Simulation summary

At the PW91 level, KAsO₂ in #57 ((100)-plane biaxial strain: +2%) shows a total energy per atom referenced to zero strain of 3.739 meV/atom and an avg. in-plane stress (+ = tension) of 1.479 GPa.
According to GLLB-SC, ScGa3Al2N6 in P3m1 (at 8 GPa) has a calculated band-gap energy of 4.4 eV.
At the PBE level, the indium oxide In₂O₃ in #60 ((001)-plane biaxial strain: +1.5%) (remark: doubtful) shows a mh* (harmonic average over directions) of 2.643 m0.
According to PBE, the manganese platinum germanide MnPtGe in #194 has an enthalpy of formation of -0.3 eV/atom.
At the LDA level, Tl₂ClI in #38 shows a mh* (harmonic average over directions) of 0.311 m0.
At the PBE level, ZrSi₃O₈ in #10 shows a mean bond length between the Si site and its 6 nearest neighbours of 1.826 Å.
According to PBE, V9Mn3B8 in P2/m has a net spin moment of 0.0 Bohr magnetons per atom.
According to PBE, GaSn3 in Fm-3m (at 1.5 GPa) has a cell parameter a of 7.406 Å, a volumetric mass density of 6.964 g/cm^3, a mean nearest-neighbour (NN) spacing of 3.207 Å, a minimum first-shell distance around Sn of 3.207 Å, a distance from Sn to its farthest first-shell neighbor of 3.207 Å and a volumetric strain of -3.112 %.
At the PBE level, VAu4 in I4/m (-1.2% biaxial strain in the (110) plane) shows a calculated band-gap energy of 0.0 eV.
At the r²SCAN level, sphalerite-type CdSe (under 6 GPa pressure) shows an average volume per atom of 26 Å3/atom. Experiment gives CdSe (P63mc) at ambient pressure a volume of 28.05 Å³/atom (diffraction).
At the LDA level, 1T-PtSe₂ in #164 ((0001)-plane biaxial strain: -0.75%) shows an average volume per atom of 19 Å3/atom. As measured, unstrained PtSe2 (P-3m1) has a volume of 20.18 Å³/atom (diffraction).
According to PET-OMat-S (machine-learned potential), MgCdCuO3 in Cmcm has a bulk modulus K of 107 GPa.
According to AM05, the lutetium cobalt ruthenium boride Lu₂CoRu₅B₄ in #65 has a DOS near EF (about ±0.4 eV) of 0.649 states/eV per atom.
According to Stillinger-Weber (force field), wurtzite GaN in #186 ((0001)-plane biaxial strain: +3.6%) (remark: without LO-TO splitting) has a top zone-centre optical mode of 829 cm-1. Experimentally, unstrained GaN (P63mc) has a highest zone-centre phonon of 692 cm⁻¹ (300 K, inelastic x-ray scattering).
According to PBEsol0, Sn₂GeSi in #160 (under 1 GPa pressure) has a calculated minimum direct band gap of 1.144 eV.
At the PBE level, the potassium lanthanum niobium oxide KLaNb₂O₆ in #123 shows an elastic tensor component C33 of 378.4 GPa, an elastic tensor component C44 of 64.15 GPa, a Voigt-Reuss-Hill Poisson ratio ν_VRH of 0.296, a longitudinal sound velocity vl (polycrystalline) of 7.114 km s⁻¹, a transverse wave speed cT in a polycrystalline solid of 3.830 km s⁻¹ and a ΘD (elastic) of 536.7 K.